[LAK] w-BN: volume = 6.0 Å^3/atom; vs expt.: BN (F-43m): volume 5.91 Å³/atom (diffraction)
[GFN1-xTB (tight binding)] diamond-cubic Ge [Fd-3m]: volume = 24.4 Å^3/atom; vs expt.: volume 22.64 Å³/atom (298 K, diffraction)
[PBEsol] Cd₂SSe [C2/m]: volume = 21.0 Å^3/atom
[LDA] fluorite-type Al₂Cu [Fm3̄m], initial structure: I4/mmm: volume = 15.3 Å^3/atom; vs expt.: Al2Cu (I4/mcm): volume 14.96 Å³/atom (diffraction)
[PBE] alpha-MoSi2 [I4/mmm]: volume = 13.6 Å^3/atom; vs expt.: volume 13.42 Å³/atom (diffraction)
[PBEsol] TaNbP₂ [Pmm2], [010] axis strained uniaxially by +2%: volume = 15.6 Å^3/atom
[PBEsol] ZrS₂ [Pca2₁]: volume = 19.4 Å^3/atom
[PBE] α-Sn [Fd3̄m]: volume = 36.9 Å^3/atom; vs expt.: volume 34.19 Å³/atom (diffraction)
[PBE+D3] rhombohedral Sb [R-3m], +1% biaxial strain in the (0001) plane: volume = 31.7 Å^3/atom; vs expt.: unstrained Sb (R-3m): volume 29.99 Å³/atom (78 K, diffraction)
[PET-OMat-S (machine-learned potential)] Co₂Cu₂Al [Imm2], [100] axis strained uniaxially by -1%: volume = 11.8 Å^3/atom
[PET-OMat-S (machine-learned potential)] FeGeO3 [C2/c] (remark: doubtful: it relaxed to a cell whose proportions differ from the given one's by over 8%): volume = 11.9 Å^3/atom; vs expt.: volume 11.40 Å³/atom (diffraction)
[PW91] CaMg₂Sb₂ [P3̄m1]: volume = 29.1 Å^3/atom; vs expt.: volume 28.51 Å³/atom (diffraction)